DFT results

According to TASK, Na<sub>2</sub>ZnSnS<sub>4</sub> in I-42m, no. 121 has a calculated E<sub>gap</sub> of 2.76 eV. Experiment gives Na2ZnSnS4 (tetragonal, I-4) a band gap of 3.1 eV.
At the r2SCAN level, In<sub>2</sub>Ti<sub>2</sub>O<sub>7</sub> in C2/m, no. 12 (under biaxial strain of -2% in the (001) plane) shows a lowest zone-centre optic mode frequency (negative when imaginary) of 94.97 1/cm.
At the r2SCAN level, RbPbTlBr<sub>6</sub> in P312, no. 149 (under biaxial strain of +1.5% in the (11-20) plane) shows a strain along the (11-20) plane normal of -1.749 %.
At the LDA level, TaMoSi2 in Pmm2 shows a mean atomic volume of 14.8 Å3/atom.
At the PBEsol level, 4H-Ge in P63/mmc (started as P63/mmc) shows an E − E(diamond structure) of 11.66 meV/atom.
At the MS0 level, Sn7C in P-43m shows a DOS near E<sub>F</sub> (about ±0.4 eV) of 0.346 states/eV per atom and a mixing enthalpy (reference states: C and Sn, both in space group Fd-3m) of 429.1 meV/atom.
According to PET-MAD-S 1.6 (machine-learned potential), Hg<sub>3</sub>MgSe<sub>2</sub>Te<sub>2</sub> in R3m, no. 160 has a bulk modulus B of 42 GPa.
At the PBEsol level, ScZrCu<sub>2</sub> in P4mm, no. 99 (remark: without LO-TO splitting) shows a highest phonon wavenumber at q = 0 (without LO–TO splitting) of 232 1/cm.
According to BEEF-vdW, Mo<sub>2</sub>RuNi in P4/mmm, no. 123 has a mean atomic volume of 14.1 Å3/atom.
According to MACE-MPA-0 (machine-learned potential), Rh<sub>5</sub>Ni in P4/mmm, no. 123 has a G<sub>H</sub> of 130.4 GPa, a Young's modulus (Voigt–Reuss–Hill average) of 336.7 GPa, an elastic stiffness coefficient c<sub>11</sub> of 468.6 GPa, an elastic stiffness coefficient c<sub>12</sub> of 135.9 GPa, an elastic stiffness coefficient c<sub>13</sub> of 208.0 GPa and an elastic stiffness coefficient c<sub>33</sub> of 377.5 GPa.
At the HSE06 level, Cd2Hg2SeSTe2 in Pm shows an electron band mass of 0.05 m0.
According to DD-r2SCANH, CsKCa<sub>2</sub>P<sub>2</sub> in P4mm, no. 99 has a calculated E<sub>gap</sub> of 2.67 eV.
At the r2SCAN+SOC level, BeCuGaS3 in Cm shows an electron band mass of 0.27 m0.
At the MEAM (force field) level, Co<sub>4</sub>Mn<sub>3</sub>Fe in Im-3m, no. 229 shows a lowest zone-centre optic mode frequency (negative when imaginary) of -33.34 1/cm.
According to rVV10, SnGe<sub>3</sub>Se<sub>3</sub>Te in Pm, no. 6 (under biaxial strain of -0.8% in the (001) plane) (remark: without LO-TO splitting) has a highest phonon wavenumber at q = 0 (without LO–TO splitting) of 204 1/cm.
According to PBEsol, CuPt-ordered In<sub>0.5</sub>Ga<sub>0.5</sub>P in R3m, no. 160 has a relative energy E<sub>rel</sub> (reference: P-4m2 structure) of 11.55 meV/atom.
At the PET-OMat-S (machine-learned potential) level, RhPdO<sub>2</sub> in R-3m, no. 166 shows a lowest zone-centre optic mode frequency (negative when imaginary) of 133.4 1/cm.
According to r2SCAN, D03 Fe<sub>3</sub>Ge has a lattice parameter a of 5.754 Å. Experiment gives Fe3Ge (Fm-3m) a = 5.77 Å (nanostructure, HAADF-STEM).
According to optPBE-vdW, Ti<sub>2</sub>RhZn in Fm-3m, no. 225 has a lowest zone-centre optic mode frequency (negative when imaginary) of 86.64 1/cm.
At the MS2 level, Zr2TiAu in P4/mmm (+1.6% biaxial strain in the (100) plane, other dimensions held) shows a DOS near E<sub>F</sub> (about ±0.2 eV) of 0.903 states/eV per atom and a mean Fermi velocity ⟨v<sub>F</sub>⟩ of 2.414 10⁵ m/s.
At the HSE06 level, Ga<sub>3</sub>AlAsBi<sub>3</sub> in Pmm2, no. 25 (remark: doubtful: it includes the strain energy of another functional's geometry) shows a formation energy from the elements of -0.13 eV atom⁻¹.
According to PBEsol, Ca4PI5 in C2/m (remark: without LO-TO splitting) has a highest phonon wavenumber at q = 0 (without LO–TO splitting) of 265 1/cm.
At the r2SCAN level, ordered AlAs<sub>0.2</sub>Sb<sub>0.8</sub> in R3m, no. 160 (under biaxial strain of -1.6% in the (0001) plane) (remark: without LO-TO splitting) shows a highest phonon wavenumber at q = 0 (without LO–TO splitting) of 366 1/cm.
According to r2SCAN, Mg2CdTe2Se in Cmc21 has an electron band mass of 0.19 m0.
According to HSE06, ScZrN in P-6m2, no. 187 (under biaxial strain of -1.5% in the (11-20) plane) has a calculated E<sub>gap</sub> of 0.00 eV.
According to SevenNet-l3i5 (machine-learned potential), LaCu<sub>2</sub>BiO<sub>2</sub>Se<sub>2</sub> in P4mm, no. 99 has a lowest zone-centre optic mode frequency (negative when imaginary) of 29.96 1/cm.
According to LDA, YSc3O6 in R-3 has a formation energy from the elements of -3.81 eV atom⁻¹.
According to HSE06, Mo<sub>2</sub>BGe in P6<sub>3</sub>/mmc, no. 194 (remark: doubtful: it includes the strain energy of another functional's geometry) has a formation energy from the elements of -0.26 eV atom⁻¹.
According to r2SCAN, Hf2Al in I4/mmm has a calculated density of 10.58 g/cm^3, an average nearest-neighbor distance of 2.930 Å, a lattice parameter a of 3.346 Å, a cell parameter along the c axis of 10.76 Å and an average Hf-site bond length (8 nearest neighbors) of 2.990 Å. Measurements on Hf2Al (I4/mcm) find a density of 10.283 g/cm³ (X-ray).
According to r2SCAN+D3(BJ)-ATM, Mg<sub>6</sub>GeO<sub>8</sub> in Fm-3m, no. 225 has a harmonic average of the effective mass of holes over crystal directions of 1.207 m0.
According to MS-PBEl, La<sub>2</sub>PdPtIn<sub>2</sub>Ga<sub>4</sub> in C222, no. 21 has a DOS near E<sub>F</sub> (about ±0.4 eV) of 0.455 states/eV per atom and an E<sub>mix</sub> (ref. LaPdInGa<sub>2</sub> and LaPtInGa<sub>2</sub>, both I-4m2) of -1.355 meV/atom.
At the rVV10 level, Sn<sub>3</sub>SeS<sub>5</sub> in R3, no. 146 ([11-20] axis strained uniaxially by -2.25%) shows a lowest zone-centre optic mode frequency (negative when imaginary) of 63.61 1/cm.